First-principles data

ordered Sn0.25Ge0.75O2 (C2/m, monoclinic)
functional: DFT-r2SCAN
volume: 10.0 Å³/atom

Ba3As2O8 (R-3m, rhombohedral)
functional: SevenNet-0 (machine-learned potential)
volume: 16.6 Å³/atom
experiment: volume = 15.63 Å³/atom (diffraction)

L12 TiZn3 (Pm-3m, cubic)
functional: revPBE
volume: 15.3 Å³/atom
experiment: volume = 15.20 Å³/atom (diffraction)

KRb2Ti3P3Br6 (P-62m, hexagonal)
functional: SevenNet-l3i5 (machine-learned potential)
volume: 30.2 Å³/atom

Co10Ag3Pd (Pm, monoclinic)
functional: MACE-MPA-0 (machine-learned potential)
volume: 13.0 Å³/atom

ordered Al0.25Ga0.75H3 (R-3m, rhombohedral)
functional: PET-OMat-S (machine-learned potential)
volume: 12.5 Å³/atom

ordered In0.5Ga0.5Te (R-3m, rhombohedral)
functional: MACE-MPA-0 (machine-learned potential)
volume: 28.4 Å³/atom

ScZn3 (P63/mmc, hexagonal)
functional: DFT-PBEsol
volume: 15.6 Å³/atom